Calculated properties

| Crystal | Symmetry | System | Theory | Remark | Result | measured |
|---|---|---|---|---|---|---|
| W2Ti2Si3Ge | Pm | - | r²SCAN+SOC | - | density of states within about 0.2 eV of the Fermi level 0.458 states/eV per atom | - |
| KHBr2 | R-3m, no. 166 | - | DFT-PBEsol | - | volume 35.9 Å³ per atom | - |
| KCdIrH6 | F-43m, no. 216 | - | hybrid DFT (HSE06) | - | density 5.990 g/cm³; mean distance to the nearest neighbour 1.870 Å; lattice constant a 7.293 Å; mean distance from the K site to its 12 nearest neighbours 2.583 Å | - |
| ZrRuNiSi2 | I-4m2, no. 119 | - | DFT (r2SCAN) | - | resistivity times mean free path, ρλ (along c) 9.021 10⁻¹⁶ Ω m² | - |
| HfZrZn | P63/mmc, no. 194 | constrained to the HfZrAl lattice | BEEF-vdW | - | density of states within about 0.2 eV of the Fermi level 1.367 states/eV per atom | - |
| MgAl2GeO6 | R3, no. 146 | - | DD-r²SCANH+SOC | - | computed band gap 8.24 eV | - |
| Sn7C3 | Imm2, no. 44 | - | hybrid DFT (HSE06) | - | density of states within about 0.2 eV of the Fermi level 0.193 states/eV per atom | - |
| Ge3Ga3Sb3Se2S | P31m | - | rVV10 | - | energy of formation -0.24 eV per atom | - |
| Nb5Ir | Cmmm | on the lattice of V5Ir | DFT (r2SCAN) | - | computed band gap 0.00 eV | - |
| CdAu2Al | Cm, no. 8 | - | hybrid DFT (HSE06) | - | density of states within about 0.2 eV of the Fermi level 0.213 states/eV per atom; mean Fermi velocity 11.80 10⁵ m/s | - |
| GeSe2 (germanium(IV) selenide) | I41/amd, no. 141 | - | AM05 | without LO-TO splitting | top optical phonon 160 cm⁻¹ | - |
| Co2Ge (dicobalt germanide) | Fm-3m, no. 225 | - | DFT (r2SCAN) | doubtful | spin polarisation near the Fermi level -72.37 %; largest spin moment on one atom 0.744 μB | - |
| NbIr | P21/m, no. 11 | - | DFT-PBEsol | - | electron-phonon coupling constant λ 0.658; electrons' mean free path at 300 K 4.807 nm | - |
| KAlSi | P63/mmc, no. 194 | - | DFT-PBEsol | without LO-TO splitting | top optical phonon 447 cm⁻¹ | - |
| HfSnSe2Te2 | P-3m1 | -3.6% uniaxial strain along [0001], other dimensions held | OFR2 | - | density of states within about 0.2 eV of the Fermi level 0.154 states/eV per atom | - |
| Zn3Hg2Te5 | R3m, no. 160 | - | DFT (r2SCAN) | - | computed band gap 0.53 eV | - |
| GeAlSbSe | P3m1, no. 156 | - | rVV10 | - | elastic constant C13 16.96 GPa; elastic constant C33 28.81 GPa; elastic constant C44 10.72 GPa; Poisson's ratio (Hill average) 0.264 | - |
| Ir2Ni | P-3m1, no. 164 | +1% strain applied along the [11-20] axis | DFT (LDA) | - | density of states within about 0.2 eV of the Fermi level 1.330 states/eV per atom; mean Fermi velocity 3.859 10⁵ m/s; largest spin moment on one atom 0.000 μB | - |
| Sc2GaN3 | I4/mmm, no. 139 | (001) biaxial strain, ε = +1% | hybrid DFT (HSE06) | - | strain normal to the (001) plane -0.758 % | - |
| YP5 (yttrium pentaphosphide) | P21/m, no. 11 | - | hybrid DFT (HSE06) | - | computed smallest direct gap 1.356 eV | - |
| cubic potassium tantalum oxide | - | initial structure: P4mm | RS-DDH | - | computed smallest direct gap 4.548 eV | smallest direct gap = 4.35 eV (single crystal, spectroscopic ellipsometry) |
| CsRb3H4Se4 | P1, no. 1 | - | MACE-MPA-0 (machine-learned potential) | doubtful: it relaxed to a cell whose proportions differ from the given one's by over 8% | volume 30.5 Å³ per atom | - |
| InGa3P3As | R3m | -0.5% biaxial strain in the (0001) plane | MS0 | doubtful: the differences between the cells may be largely numerical noise or rounding | energy relative to the unstrained cell -0.800 meV/atom | - |
| In2Se | P-3m1 | on the lattice of In2Te | DFT (r2SCAN) | - | density of states within about 0.2 eV of the Fermi level 0.189 states/eV per atom; mean Fermi velocity 6.001 10⁵ m/s | - |